Computed values

compound  method  predicted energy of the 5d–4f luminescence of Ce³⁺ [eV]
monoclinic MgBa2Si2O7  an estimate of Ce³⁺'s light (r²SCAN+U ΔSCF and a learned potential's force constants, scaled to measurement)  3.61